Computed values

rhombohedral titanium tantalum carbide (TiTaC2) (No. 166) by PET-MAD-S 1.6 (machine-learned potential) → atomic volume 11 A^3/atom
tetragonal barium hafnium oxide (Ba2HfO4) (No. 139) by DFT-PBEsol → atomic volume 16 A^3/atom
rhombohedral FePd intermetallic (No. 166), at 3 GPa by MACE-MPA-0 (machine-learned potential) → atomic volume 14 A^3/atom
L12 YAl3 (Pm-3m) by PET-OMat-S (machine-learned potential) → longitudinal wave speed c_L in a polycrystal 6.328 km/s, speed of sound (shear waves, polycrystal) 3.900 km/s, Θ_D (elastic) 476.9 K
monoclinic Ru3RhCo2Al6 intermetallic (No. 8), -2.4% biaxial strain in the (001) plane by DFT-PBEsol → lattice parameter a 8.109 angstrom, b-axis lattice constant 5.705 angstrom, lattice parameter c 6.643 angstrom, crystal density 7.797 g/cm3, mean nearest-neighbour distance 2.461 angstrom, minimum first-shell distance around Co 2.464 angstrom
tetragonal GaH2F (No. 123) by DFT-r2SCAN → lowest optical phonon frequency at Γ (imaginary shown as negative) 134.2 cm-1
Ru3Ir (Pmm2) by DFT-PBE → atomic volume 14 A^3/atom
Bi2RuFeO6 (R3), -0.8% uniaxial strain along [0001] by DFT-PBE (remark: doubtful) → density of states N(E) averaged over approximately E_F ± 0.2 eV 0.729 states/eV per atom, spin polarization near the Fermi level 27.88 %, strain energy -3.281 meV atom⁻¹
rhombohedral nickel oxide (NiO) (No. 166), -1.2% biaxial strain in the (11-20) plane by MACE-MPA-0 (machine-learned potential) → strain energy 3.370 meV atom⁻¹, mean biaxial stress (tension positive) -4.660 GPa
CsSrBr3 (Pnma), -2.25% uniaxial strain along [010] by DFT-PBEsol → maximum first-shell Br–neighbour separation r_max 3.023 angstrom, mean strain normal to the load axis 0.717 %
hexagonal Ti4ZnGeC2 (No. 187), +1% biaxial strain in the (10-10) plane by DFT-PBE → atomic volume 14 A^3/atom
gamma-P3N5 (Imm2), at 6 GPa by PET-OMat-S (machine-learned potential) → atomic volume 9 A^3/atom [lab value: P3N5 (Imm2) at ambient pressure: volume = 9.25 Å³/atom (diffraction)]